First-principles data

We ran PBE0 on L12 ScAl3 (Pm-3m) and found that its formation energy is -0.5 eV/atom. As measured, it has a formation enthalpy of -174 kJ/mol (L12 ordered cubic, 300 K).